Simulation summary

Calculations on AlPd7 [No. 225] with PET-OMat-S (machine-learned potential) yield a cell volume per atom of 15.1 Å³ per atom. Calculations on InFBrI [No. 160] with BEEF-vdW yield a cell volume per atom of 27.7 Å³ per atom. Calculations on MgCa2Sr2Ba [No. 119] with r2SCAN yield a cell volume per atom of 47.1 Å³ per atom. Calculations on TlLa7 [No. 225] with SevenNet-0 (machine-learned potential) yield a cell volume per atom of 34.9 Å³ per atom. With r²SCAN+D3(BJ), we obtain for H2AlBr5 [No. 1] a cell volume per atom of 27.4 Å³ per atom. With r2SCAN, we obtain for CSi3 [No. 42] a cell volume per atom of 15.4 Å³ per atom. Measurements on Zn3Ti (Pm-3m) find a volume of 15.20 Å³/atom (diffraction). Calculations on Zn3Ti [No. 123] with r²SCAN+SOC yield a cell volume per atom of 14.5 Å³ per atom. Calculations on NbTa5 [No. 123] with PBEsol yield a cell volume per atom of 17.7 Å³ per atom. Calculations on Ta3ZrC4 [No. 221] with r2SCAN yield a cell volume per atom of 11.5 Å³ per atom. Calculations on CdCu2GeS3Se [No. 8] with HSE06 yield a cell volume per atom of 20.9 Å³ per atom. Calculations on InBaN [No. 129] with PBEsol yield a cell volume per atom of 23.1 Å³ per atom. Calculations on PdMo3Se8 [No. 148] with MACE-MPA-0 (machine-learned potential) yield a cell volume per atom of 19.5 Å³ per atom. Calculations on AgMgRbTe2 [No. 119] ([001] axis strained uniaxially by +0.5%) with r2SCAN yield a cell volume per atom of 32.4 Å³ per atom. In the lab, AsCu3 (P-3c1) at ambient pressure shows a volume of 13.48 Å³/atom (diffraction). With PBEsol, we obtain for AsCu3 [No. 221] (pressurized to 3 GPa) a cell volume per atom of 12.3 Å³ per atom. Calculations on InCu7 [No. 225] with mBEEF yield a cell volume per atom of 12.6 Å³ per atom. With r2SCAN, we obtain for AuNb4 [No. 87] a cell volume per atom of 17.9 Å³ per atom. With HSE06, we obtain for Ir3Ru3MoW [No. 38] a cell volume per atom of 14.0 Å³ per atom. With PET-OMAD-S (machine-learned potential), we obtain for PtTiGe [No. 186] a cell volume per atom of 15.9 Å³ per atom. Calculations on In2Ir2Sr [No. 139] with AM05 yield a cell volume per atom of 22.1 Å³ per atom. With PBEsol, we obtain for Zn3GaHf2 [No. 166] a cell volume per atom of 15.9 Å³ per atom. Calculations on CdMgGe2P3As [No. 1] ([010] axis strained uniaxially by +4.5%) with r2SCAN yield a cell volume per atom of 23.2 Å³ per atom. With PBEsol, we obtain for L12 FePd3 [Pm-3m] (at 10 GPa) a cell volume per atom of 13.4 Å³ per atom. Calculations on CuAuK2Te2 [No. 187] with PBEsol yield a cell volume per atom of 29.6 Å³ per atom. Calculations on AlFeHfMo [No. 99] with SevenNet-0 (machine-learned potential) yield a cell volume per atom of 16.0 Å³ per atom.